Calculated properties

NaTlSSe [I2₁2₁2₁]; r²SCAN (remark: doubtful); ε_s 10.8
vacancy-ordered double perovskite Cs₂SnBr₆ [Fm-3m]; r²SCAN; ε_s 5.9
Zn5SSe4 [R3m], +2.4% biaxial strain in the (11-20) plane; PBEsol (remark: doubtful); ε_s 10.6
Al3GaS6 [P1]; r²SCAN; ε_s 8.2
La2C2N4ClF [Pm]; PBEsol; ε_s 14.0
FrRb2Br3 [P-3m1]; PBEsol; ε_s 5.6
hafnon (HfSiO₄), +2% (001) biaxial strain; PBEsol; ε_s 12.4 [observed: unstrained HfSiO4 (I41/amd): static permittivity = 9.71 (powder, LCR meter at 1 MHz)]
α-V2O5 [Pmmn], +1.5% biaxial strain in the (100) plane; PBEsol; ε_s 16.6 [observed: unstrained V2O5 (Pmmn): static permittivity = 13.84]
K₂AuCuTe₂ [C2/m]; r²SCAN; ε_s 8.3
scheelite LuNbO₄; PBEsol; ε_s 23.1 [observed: LuNbO4 (C2/c): static permittivity = 17.4 (ceramic, microwave frequency (GHz))]
K2HgSiSe4 [I-42m], -1.2% uniaxial strain along [001]; PBEsol; ε_s 10.8
Mg₂ScAl₃O₈ [R-3m]; PBEsol; ε_s 9.9